- Co₂Fe₄Ti₇ (space group C2/m), under an applied pressure of 3 GPa: DFT-PBEsol V/N 13 Å³ per atom
- PbAg2SnS4 (space group Imma): DFT-PBEsol V/N 20 Å³ per atom
- CrO₆Se (space group P4/mmm): DFT-r2SCAN V/N 11 Å³ per atom
- Ca₃OSi (space group Pnma), -2.25% strain applied along the [100] axis: vdW-DF2 V/N 22 Å³ per atom; vs measured: unstrained Ca3OSi (Pnma): volume 20.98 Å³/atom (diffraction)
- CIn₂NY₆ (space group P4/mmm): DFT (LDA) V/N 22 Å³ per atom
- BaAg2P2 (space group I4/mmm): PET-OMat-S (machine-learned potential) V/N 22 Å³ per atom
- CuMn₄V₅ (space group P4/mmm), under an applied pressure of 3 GPa: SevenNet-l3i5 (machine-learned potential) V/N 12 Å³ per atom
- CoHf₃RuSi₄ (space group Cm): PET-OMat-S (machine-learned potential) V/N 16 Å³ per atom
- Al₄CoPt₂ (space group P4/mmm): DFT-PBEsol V/N 15 Å³ per atom
- BaPb₆Zn (space group P4/mmm): DFT-r2SCAN V/N 33 Å³ per atom
- AlCo₂Cu₄ (space group P1): DFT-PBEsol V/N 11 Å³ per atom
- Ca₂In (space group Cmc2₁): DFT-PBEsol V/N 32 Å³ per atom; vs measured: Ca2In (Pnma): volume 32.53 Å³/atom (diffraction)